Calculated properties

Formula  Symmetry  System  experiment  Method  Result
tetragonal AuPS4  P42/mcm  -  AuPS4 (P-1): volume = 26.50 Å³/atom (diffraction)  PBE  volume per atom 42.0 Å³/atom
orthorhombic FeCdOCl3  Cmcm  -  -  r2SCAN+U  maximum magnetic moment on an individual atom 3.63 μ_B; volume magnetization μ_0M 0.00 T; energy of the lowest non-ferromagnetic order relative to the ferromagnetic state -174 meV per magnetic atom
AuReO4  Cmcm  -  -  PBE  ρ_calc 5.35 g cm⁻³; decomposition energy (negative if stable) 28 meV/atom; crystal binding energy relative to isolated atoms 5.06 eV atom⁻¹
monoclinic PdSBr  C2/m  -  -  optB86b-vdW  ΔH_f -0.31 eV atom⁻¹
monoclinic BiBO  C2  -  -  r2SCAN+rVV10  ΔH_f -2.33 eV atom⁻¹
trigonal HgPb2F6  P31c  gap: HSE06, wavelength: 589, thickness: 500  -  an independent-particle absorption spectrum (PBEsol, shifted to HSE06's gap)  calculated absorption onset offset E_onset − E_g 0.33 eV; n(589 nm) 1.97; birefringence at 589 nm 0.020
Ag2SnTe2  R-3m  -  -  r2SCAN+rVV10  volume per atom 27.7 Å³/atom
monoclinic Ir2Ca2Si  C2/c  -  -  PBE  ΔH_f -0.72 eV atom⁻¹
CsNaHfTe3  C2/c  -  -  r2SCAN+rVV10  ρ_calc 5.19 g cm⁻³; decomposition energy (negative if stable) 33 meV/atom; crystal binding energy relative to isolated atoms 3.81 eV atom⁻¹
hexagonal Sn3Ir2NiY3  P-62m  no spin  -  r2SCAN  ρ_calc 9.58 g cm⁻³; crystal binding energy relative to isolated atoms 5.40 eV atom⁻¹; density of states at the Fermi level 0.44 per eV per atom
K3W2Cl9  P63/m  -  -  HSEsol  calculated band gap E_g 2.22 eV
tetragonal VSr2O4  I4/mmm  -  -  r2SCAN+U  maximum magnetic moment on an individual atom 0.77 μ_B; volume magnetization μ_0M 0.00 T; energy of the lowest non-ferromagnetic order relative to the ferromagnetic state -9 meV per magnetic atom